tetragonal RuCr2V3(101) surface (P4/mmm), 11.0 Å thin film; hybrid DFT (HSE06); workfunction: 3.82 eV
tetragonal MgBa2S2I2(100) surface (I4/mmm), 7.4 Å thin film; hybrid DFT (HSE06); VBM depth below vacuum: 4.77 eV
orthorhombic PdRbCsSe2 (Imm2); PET-OMAD-S (machine-learned potential); lowest zone-centre optic mode frequency (negative when imaginary): 49.92 cm⁻¹
trigonal Au2ScYGe2(11-20) surface (P3m1), 6.5 Å thin film; DFT (r2SCAN); workfunction: 4.33 eV
rhombohedral TlTbSe2(11-20) surface (R-3m), 4.1 Å thin film; hybrid DFT (HSE06); maximum site-projected spin moment: 5.924 Bohr magnetons
tetragonal NiMgSi3 (I4mm); PBEsol+DMFT; maximum long-time d-shell magnetic moment in the paramagnetic phase: 0.026 Bohr magnetons; largest instantaneous d-shell magnetic moment: 0.935 Bohr magnetons
triclinic ZnLiBO3 (P-1), neutral Li self-interstitial, simulation box of 48 atoms; AM05; calculated widest band gap in the vicinity of the Fermi level: 3.392 eV; calculated HOMO-LUMO energy gap ΔE_HL: 0.000 eV
MgZn5S3Se3 (Cm); MACE-MPA-0 (machine-learned potential); B_0: 61 GPa
tetragonal ZnPt2Sc(100) surface (I-4m2), 5.7 Å thin film; SCAN+rVV10; density of states within about 0.2 eV of the Fermi energy: 0.650 states/eV per atom
CaRhO3 (Cmcm); r2SCAN-L; net spin moment: 0.20 Bohr magnetons per atom
beta-silver gallate(010) surface, 7.1 Å thin film; EV93; VBM depth below vacuum: 5.33 eV
LaCu10In (Pmmm), neutral Cu vacancy (site 3 of 5), 24-atom cell; DFT (r2SCAN); mean radial displacement of the defect's first coordination shell (positive outward): -0.038 Å; greatest distance moved by any host atom: 0.152 Å
tetragonal RuGeSi(001) surface (P4/nmm), 5.4 Å thin film; DFT (PBEsol); density of states within about 0.2 eV of the Fermi energy: 0.522 states/eV per atom
A15 IrV3, substitutional Pt on the Ir site, 12.5% Pt-doped; hybrid DFT (HSE06); density of states within about 0.4 eV of the Fermi energy: 0.464 states/eV per atom
tetragonal MoCs2Cl4Br2 (I4/mmm), substitutional Ba on the Cs site, 1 out of 8; hybrid DFT (HSE06); net spin magnetisation per cell: 9 Bohr magnetons
wurtz-stannite Cu2MgSiS4, substitutional Fe on the Mg site, 1 out of 4; r2SCANh; calculated widest band gap in the vicinity of the Fermi level: 1.964 eV; calculated HOMO-LUMO energy gap ΔE_HL: 1.964 eV; net spin magnetisation per cell: 4 Bohr magnetons; maximum site-projected spin moment: 3.469 Bohr magnetons [experiment: undoped Cu2MgSiS4 (Pmn21): band gap 3.2 eV (powder, UV/Vis/NIR diffuse reflectance)]
tetragonal AlHfC2 (P4/mmm), neutral missing C atom (next to 4 Al and 2 Hf), simulation box of 32 atoms; HISS; density of states within about 0.4 eV of the Fermi energy: 0.297 states/eV per atom
trigonal HfScN (P3m1); DFT (PBEsol); cell volume per atom: 15.4 Å3/atom
trigonal ZnCd2S2Te (P3m1); hybrid DFT (HSE06); calculated widest band gap in the vicinity of the Fermi level: 1.263 eV; calculated HOMO-LUMO energy gap ΔE_HL: 1.263 eV
HfPd2Ag (P4/mmm), (110) surface, 4.8 Å film; DFT (PBEsol); calculated bandgap: 0.00 eV
2H-tungsten telluride, substitutional Zn on the W site, 1 out of 8; r2SCAN+rVV10; maximum site-projected spin moment: 0.518 Bohr magnetons
La2Ta2O5Se2 (I4/mmm), (101) surface, 4.0 Å film; DFT (r2SCAN); γ_surf: 0.82 J m⁻²
orthorhombic Pd3NiPt4Mg (Fmm2); DFT (PBEsol); mixing enthalpy with respect to I4/mmm MgPt4Pd4 and I4/mmm MgPt4Ni4: 8.070 meV atom⁻¹; Poisson's ratio (Voigt–Reuss–Hill average): 0.330; polycrystalline longitudinal sound velocity: 4.576 km s⁻¹; speed of sound (shear waves, polycrystal): 2.305 km s⁻¹; θ_D^el: 316.4 K
LaCuNiGe2 (P4/nmm), (100) surface, 6.3 Å film; r2SCAN+rVV10; γ_surf: 1.59 J m⁻²